HISS predicts that a sheet of MnS2O6F2 (P-3, trigonal) (3 layers) has an E_vac − E_CBM of 1.37 eV. PBEsol gives ordered Al0.2Ga0.8P0.4As0.6 (Cm, monoclinic) a harmonic mean of the directional hole effective masses of 0.290 m_0 and a mixing enthalpy with respect to Imm2 Al5P2As3 and Imm2 Ga5P2As3 of -1.771 meV per atom. PBEsol predicts that ordered Hf0.5Zr3.5PtCu (Cm, monoclinic) (remark: doubtful: the cells may differ in a second way, such as a distortion that only some of them made, so their differences needn't come from the stated change) has a mixing enthalpy with respect to Cmmm Hf4PtCu and Cmmm Zr4PtCu of -1.561 meV per atom. AM05 predicts that Re substituting for Mo (14-fold site) in Ta2Mo3 (I4/mmm) (1 in 15) (remark: doubtful: it includes the strain energy of another functional's geometry) has a substitution energy E_sub of -0.33 eV. SCAN+rVV10 predicts that MgAsSe3 (R-3, rhombohedral) has an absorption edge at α = 10 μm⁻¹ of 2.198 eV, an optical reflectivity at a wavelength of 589 nm of 32.21 %, a n(589 nm) of 3.608, an extinction coefficient κ (λ = 589 nm) of 0.231, a n(193 nm) of 2.508 and an extinction coefficient κ (λ = 193 nm) of 1.649. rev-vdW-DF2 predicts that a (1 1 0)-oriented PbHfO3 surface (C2/m, monoclinic) (7.5 Å film) has an ionization energy of 5.29 eV. HSE06 predicts that a substitutional As impurity at the Ge site (As_Ge) in ZrNiGe (P4/nmm, tetragonal) (1 in 8) has a density of states N(E) averaged over approximately E_F ± 0.4 eV of 0.327 states/eV per atom. PBEsol gives a neutral S interstitial in BaZnOS (Pca21) (32-atom cell) a theoretical maximum gap around the Fermi energy of 1.996 eV and a theoretical gap between the highest occupied and lowest unoccupied levels of 1.996 eV. In the lab, undoped BaZnOS (Cmcm) shows a band gap of 3.9 eV (powder, diffuse reflectance). LDA gives a neutral Au-site vacancy (V_Au) in BaCaMgAu2 (I-4m2, tetragonal) (25-atom cell) a density of states N(E) averaged over approximately E_F ± 0.4 eV of 0.631 states/eV per atom. PBEsol gives Co4Ni2Cu (P3m1) a unit-cell parameter a of 2.460 Å and a c of 28.07 Å. r2SCAN predicts that neutral antisite Si on the Ge sublattice (Si_Ge) in ordered Ge0.5Si0.5O2 (P-42_1m, tetragonal) (24-atom cell, from the pure elements) (remark: doubtful) has a ΔE_f of -3.03 eV. HISS predicts that Ti6Ga2C (P4/mmm, tetragonal) has a density of states N(E) averaged over approximately E_F ± 0.4 eV of 0.607 states/eV per atom. DD-RSH-CAM gives a neutral Na-site vacancy (V_Na) (site 4 of 4) in Na4FeO3 (Cc, monoclinic) (32-atom cell) (remark: doubtful: the run may have ended in a false, metastable or unconverged electronic or spin state) a theoretical maximum gap around the Fermi energy of 1.168 eV, a theoretical gap between the highest occupied and lowest unoccupied levels of 1.168 eV and a cell spin magnetic moment of 15 μ_B. PBEsol predicts that a (010) film of Ca2PdAu (about 9 Å thick (on the ordered crystal's own axes), with Zn for the outermost Au) has an average nearest-neighbour interatomic distance of 2.751 Å, a geometric thickness (center to center of the outermost atoms) of 6.762 Å and a nearest-neighbor distance between a substituted site and the rest of the film of 2.598 Å. vdW-DF-cx predicts that a (1 0 0)-oriented HfPtZn surface (Cmcm, orthorhombic) (8.6 Å film) has a theoretical band gap of 0.00 eV. HSE06 predicts that a (11-20)-oriented MgPb3S4 surface (R-3m, rhombohedral) (6.1 Å film) has a surface energy per unit area of 0.51 J m⁻². r2SCAN predicts that CaZnSiGeN4 (I-4, tetragonal) has an electron effective mass of 0.28 m_0. LDA predicts that a (0 0 1)-oriented MgRhIn2 surface (Cmcm, orthorhombic) (8.4 Å film) has an E_vac − E_F of 3.87 eV. r2SCAN gives Ti6CoCu (I4/mmm, tetragonal) a mean atomic volume of 15.2 Å³/atom. HISS predicts that a (1 0 0)-oriented Ni5Ge surface (C2/m, monoclinic) (14.7 Å film) (remark: doubtful: it includes the strain energy of another functional's geometry) has a surface energy per unit area of 0.94 J m⁻². LDA predicts that a (001) film of CaTiF6 (about 8 Å thick, with Br for the outermost F) has an ionization energy of 7.73 eV. HISS gives a (1 1 0)-oriented Ta2VFe surface (Fm-3m, cubic) (10.8 Å film) a theoretical band gap of 0.00 eV. PBEsol predicts that ordered Sc0.25In0.5Al0.25N (I-4, tetragonal) (remark: without LO-TO splitting) has a maximum zone-center phonon frequency (no LO-TO splitting) of 649 cm-1. HSE06 gives a (11-20)-oriented VMo2C2 surface (R-3m, rhombohedral) (10.3 Å film) an E_vac − E_F of 4.09 eV. HSE06 gives a neutral Zn-site vacancy (V_Zn) in Sr3Rh2Zn (R-3c, rhombohedral) (24-atom cell) a density of states N(E) averaged over approximately E_F ± 0.4 eV of 0.378 states/eV per atom. r2SCAN predicts that a neutral Si vacancy (4-fold site) in Ca2Pt4SnSi3 (P-4m2) (30-atom cell) has a density of states N(E) averaged over approximately E_F ± 0.4 eV of 0.426 states/eV per atom. r²SCAN+rVV10 gives a substitutional Pd impurity at the B site (Pd_B) in hexagonal Mg3BN3 (1 in 8) a substitution energy E_sub of 5.88 eV. HSE06 predicts that Br substituting for Cl (next to 1 Mn) in Fr2MnCl4 (I4/mmm) (1 in 16) has a theoretical maximum gap around the Fermi energy of 4.946 eV, a theoretical gap between the highest occupied and lowest unoccupied levels of 4.946 eV, a cell spin magnetic moment of 0.000 μ_B and a highest spin moment of any atom of 4.605 μ_B. HSE06 gives a (10-10)-oriented CsH surface (P6_3/mmc, hexagonal) (11.2 Å film) a slab thickness between the outermost nuclei of 9.656 Å and a separation of the closest pair of atoms of 3.017 Å. GAM gives a (1 0 0)-oriented H2V2O5 surface (C2/m, monoclinic) (17.9 Å film) a density of states N(E) averaged over approximately E_F ± 0.2 eV of 0.409 states/eV per atom, a degree of spin polarisation around E_F of 100 % and a highest spin moment of any atom of 1.317 μ_B. evGW0@r²SCAN predicts that Al substituting for Sc in wolframite-type ScTaO4 (P2/c) (1 in 4) has a theoretical maximum gap around the Fermi energy of 6.230 eV and a theoretical gap between the highest occupied and lowest unoccupied levels of 6.230 eV. HSE06 gives the (101) surface of Ta3WRu2 (P4/mmm) (6.0 Å film) a density of states N(E) averaged over approximately E_F ± 0.2 eV of 0.873 states/eV per atom.